According to r²SCAN, ZnAlPS in Pmn2₁ has a formation energy of -0.87 eV per atom.

At the r²SCAN level, MgAl₂Si₁₀O₂₄ in Cm shows an electron self-trapping energy of 0.71 eV, a depth of the self-trapped electron's level of 2.20 eV and a depth of the level of an electron self-trapped on Mg of 2.20 eV.

At the G0W0 with the Bethe-Salpeter equation (from r²SCAN) level, Sr₂₃HgSi₈O₄₀ in P2 shows a theoretical optical gap by G0W0 and the Bethe-Salpeter equation of 4.14 eV and a theoretical binding energy of the exciton that the optical gap counts of 0.90 eV.

According to r²SCAN, Ba₃MgAu₅ in P-62m has a formation energy of -0.75 eV per atom.

As measured, TiO2 (P42/mnm) has a volume of 10.41 Å³/atom (diffraction). According to r²SCAN+U, titanium dioxide (TiO₂) in I4/mmm has a volume of 11.9 Å³ per atom.

At the r²SCAN+rVV10 level, Lu₃Pd₂ in I4/mmm shows a density of 11.21 g/cm³, a cohesive energy of 5.25 eV/atom and a states at Fermi level of 0.748 per eV per atom.

At the GGA-PBEsol level, lithium orthovanadate (Li₃VO₄) in I-42m shows a bulk modulus of 68 GPa.

According to HSE, cubic lithium zinc antimonide has a theoretical band gap of 1.14 eV.

At the HSE level, ZnGa₄SnSi₃O₁₅ in P2₁/m (carriers: electrons) shows an electron mass in HSE06, in the lightest direction of 0.36 mₑ, an electron mass in HSE06, in the heaviest direction of 0.54 mₑ, an assured density-of-states mass of the electrons in HSE06 of 0.45 mₑ, a complexity factor of the electrons in HSE06 of 1, an assured complexity factor of the electrons in HSE06 of 1 and a least vertical distance from the electrons' band to the next, near its edge, in HSE06 of 1.25 eV.

According to GGA-PBEsol, KTi₆N₈ in P2₁/m has a density of 4.10 g/cm³, an energy above competing phases of 60 meV/atom and a states at Fermi level of 0.25 per eV per atom.

Experimentally, CaSnO3 (Pnma) has a band gap of 4.4 eV (orthorhombic perovskite). According to HSE, orthorhombic calcium stannate has a theoretical band gap of 4.19 eV.

According to r²SCAN+U, Li₄Co₅Ge₃O₁₆ in P2 has a density of 5.11 g/cm³ and an energy above competing phases of 1 meV/atom.

At the optB86b-vdW level, CuAu₇(SeO₃)₈ in P-1 shows a volume of 15.5 Å³ per atom.

According to r²SCAN, Ti10O19 in P-1 has a bulk modulus of 207 GPa.

At the r²SCAN level, Li₂Zn₅As₄ in P-42m shows a bulk modulus of 64 GPa.

According to r²SCAN+rVV10, U₃V₂O₁₁(SeO₄)₃ in C2 has a formation energy of -2.06 eV per atom.

According to r²SCAN, La₃Si₂ in R-3 has a volume of 29.8 Å³ per atom.

At the r²SCAN+rVV10 level, Rb₃Al₁₁O₁₈ in P-3m1 shows a bulk modulus of 123 GPa.

At the HSE level, Sr₁₆AcBi₇Sc₇PaO₄₈ in P1 shows a formation energy of -2.58 eV per atom.

At the r²SCAN level, Pt₆SnBi in I4/mmm shows a volume of 18.7 Å³ per atom.

According to the study of doping limits (r²SCAN, against HSE06's band edges), gallium monoxide (GaO) in Pbca has a p-type doping limit above the valence-band top of -0.10 eV and a n-type doping limit below the conduction-band bottom of -0.55 eV.

At the r²SCAN level, the Ag₄AuRu₃(SO₄)₈(011) surface in P-1 (remark: perhaps lowered by a distortion) shows a surface energy of 0.36 J/m².

At the r²SCAN level, BiTa3O9 in P21/m shows a density of 8.87 g/cm³, an energy above competing phases of 11 meV/atom and a cohesive energy of 6.76 eV/atom.

At the r²SCAN level, GdCu₈Cd₃AlSn₃Se₄S₁₂ in Pm shows a density of 5.00 g/cm³, an energy above competing phases of 57 meV/atom and a cohesive energy of 3.69 eV/atom.

At the r²SCAN level, ordered BaZr₀.₇₅Ti₀.₂₅O₃ in I4mm shows a volume of 14.3 Å³ per atom.

At the GGA-PBEsol level, CsLuSc₂Zr₂N₆ in P-3m1 shows a shear modulus of 99 GPa and a Young's modulus of 246 GPa.

At the HSE level, Mo₄SiTe₈ in F-43m shows a theoretical band gap of 0.31 eV.

At the HSE level, CaY₆Nb₆O₁₈ in R-3 shows a theoretical least direct gap of 2.27 eV and a theoretical band gap with spin-orbit coupling of 2.21 eV.

At the r²SCAN+rVV10 level, ordered Mg₀.₅Zn₀.₅BeSe₁.₅S₀.₅ in Pm shows a bulk modulus of 71 GPa.

At the r²SCAN level, Ba₆Pt₅Te₁₁ in C2/m shows a formation energy of -1.27 eV per atom.

According to r²SCAN, the CsAg₇Bi₈F₃₂(110) surface in P4/mmm has a surface energy of 0.43 J/m².

According to r²SCAN, Li₂BiCu₄O₈ in P2/c has a volume of 11.6 Å³ per atom.